DFT results

Formula & Symmetry & System & Theory & V/N [Å^3/atom] & experimental value \\
\hline
Mo$_{4}$Re & #12 & +1% equibiaxial strain in (001) & PET-OMat-S (machine-learned potential) & 15.8 & - \\
Zn$_{4}$S$_{3}$Se & #156 & - & r²SCAN+SOC & 20.4 & - \\
ScTe & P63/mmc & - & GGA-PBEsol & 24.4 & volume = 24.71 Å³/atom (293 K, diffraction) \\
Ce3ZrO8 & C2/m & - & r²SCAN & 12.8 & - \\
Nb$_{7}$Co$_{6}$ μ phase & - & uniaxial [0001] strain of -1% & GGA-PBEsol & 13.7 & - \\
MoIr & #164 & - & RPBE & 15.4 & MoIr (Pmma): volume = 14.64 Å³/atom (diffraction) \\
Ti$_{2}$CN & #8 & - & GGA-PBEsol & 9.6 & - \\
B2 CoTi & Pm-3m & - & revTPSS & 12.9 & - \\
YAgO$_{2}$ & #194 & - & WC & 16.2 & - \\
HfWO5 & Pm & -1.2% uniaxial strain along [001] & PET-OMAD-S (machine-learned potential) & 13.5 & - \\
Cd2SSe & R3m & - & PBE+D3(BJ) & 27.1 & - \\
FeGa3 & P42/mnm & +2% biaxial strain in the (001) plane & GGA-PBE & 16.5 & unstrained FeGa3 (P42/mnm): volume = 16.07 Å³/atom (diffraction) \\